DFT results

1. W<sub>4</sub>S<sub>3</sub>Se<sub>4</sub>Te (No. 8), -1.6% uniaxial strain along [010]: GFN1-xTB (tight binding) hole mass (harmonic mean over directions) 1.290 m_e, energy relative to the unstrained cell 2.965 meV/atom, uniaxial stress, positive in tension -3.351 GPa
2. HgIn2Se4 (I-4), -1.5% biaxial strain in the (001) plane: DFT (PBE) electron effective mass 0.08 electron masses
3. Pb<sub>5</sub>C<sub>2</sub>Ge<sub>3</sub> (No. 119): DFT (PBEsol) volume 25.8 Å³ per atom
4. Ge<sub>7</sub>C<sub>3</sub> (No. 44): DFT (r2SCAN) (remark: doubtful) density of states within about 0.2 eV of the Fermi level 0.041 states/eV per atom
5. WMo3S3Te5 (Pm), at 1 GPa: GLLB-SC (remark: doubtful) electron effective mass 0.59 electron masses
6. Ga<sub>2</sub>AlAs<sub>3</sub> (No. 156), -1.5% biaxial strain in the (0001) plane: DFT (PBE) calculated band gap 0.86 eV
7. HfZrO<sub>4</sub> (No. 123): DFT (r2SCAN) lowest optical phonon at the zone centre (negative if imaginary) -232.6 cm⁻¹, mean electronic relative permittivity 5.117, long-wavelength refractive index (mean over directions) 2.262, birefringence (extraordinary less ordinary index) 0.000
8. Fe3Ni3Se4 (Cm): DFT (PBEsol) density 6.971 g/cm³, mean distance to the nearest neighbour 2.363 Å, lattice constant a 8.572 Å, lattice constant b 8.302 Å, lattice constant c 4.415 Å, β of the conventional cell 90.38 °
9. SrMnGaF<sub>7</sub> (No. 5): PBE+U volume 13.6 Å³ per atom
10. ZrSiC<sub>2</sub> (No. 160): vdW-DF (remark: doubtful: it includes the strain energy of another functional's geometry) formation energy -0.09 eV per atom
11. Sr<sub>2</sub>HfSnO<sub>6</sub> (No. 123): DFT (r2SCAN) (remark: doubtful: it includes the strain energy of another functional's geometry) formation energy -3.11 eV per atom
12. Ti<sub>2</sub>CoCu (No. 123): DFT (PBEsol) density of states within about 0.2 eV of the Fermi level 1.266 states/eV per atom, spin polarisation near the Fermi level 0.56 %
13. 2H-BaMnO<sub>3</sub> (No. 194), spins ferromagnetic: DFT (PBEsol) largest spin moment on one atom 2.685 μB; vs measured: BaMnO3 (P63/mmc): ordered moment = 1.31 μB (for Mn, 1.7 K, neutron powder diffraction)
14. ZnGeN2 (P21/c), +2% uniaxial strain along [100], other dimensions held: DFT (PBE) mean distance to the nearest neighbour 1.918 Å, shortest distance from Zn to its first shell of neighbours 2.016 Å, longest distance from Zn to its first shell of neighbours 2.133 Å
15. RuCoNi<sub>2</sub>Al<sub>5</sub> (No. 25), at 8 GPa: DFT (PBEsol) (remark: doubtful) magnetic moment 0.15 μB per atom
16. Ag<sub>3</sub>Cu<sub>2</sub>NiAl<sub>2</sub> (No. 38): PET-OMat-S (machine-learned potential) volume 14.6 Å³ per atom
17. pyrite-type RuS2 (Pa-3), -0.75% biaxial strain in the (001) plane: HSE06@PBE calculated smallest direct gap 2.135 eV; vs measured: unstrained RuS2 (Pa-3): smallest direct gap = 1.85 eV
18. Ti<sub>2</sub>VC<sub>3</sub> (No. 71), -0.5% biaxial strain in the (100) plane: DFT (PBEsol) lattice constant a 2.998 Å, lattice constant b 4.211 Å, lattice constant c 8.942 Å, density 5.376 g/cm³, mean distance to the nearest neighbour 2.097 Å, shortest distance from Ti to its first shell of neighbours 2.106 Å
19. LiAg<sub>2</sub> (No. 191): DFT (PBE) density of states within about 0.2 eV of the Fermi level 0.292 states/eV per atom, mean Fermi velocity 11.06 10⁵ m/s
20. rhombohedral perovskite LaAlO<sub>3</sub>: HSE06+D3(BJ) calculated smallest direct gap 5.586 eV; vs measured: band gap = 5.6 eV (single crystal, optical measurement)
21. Pt<sub>5</sub>NiGe<sub>3</sub>Si (No. 38): DFT (PBE) volume 16.0 Å³ per atom
22. HgZnGa<sub>4</sub>S<sub>8</sub> (No. 5), at 6 GPa: DFT (r2SCAN) electron effective mass 0.22 electron masses
23. In<sub>4</sub>NP<sub>3</sub> (No. 160), -1% uniaxial strain along [1-100]: DFT (PBE) lattice constant a 4.036 Å, lattice constant c 39.98 Å, density 4.966 g/cm³, mean distance to the nearest neighbour 2.424 Å, shortest distance from P to its first shell of neighbours 2.522 Å, longest distance from P to its first shell of neighbours 2.580 Å
24. Sc<sub>2</sub>InGaO<sub>6</sub> (No. 8), Cm order with 57% unlike pairs: DFT (PBE) (remark: doubtful: the cells may differ in a second way, such as a distortion that only some of them made, so their differences needn't come from the stated change) energy relative to the Cm order with 29% unlike pairs -32.07 meV/atom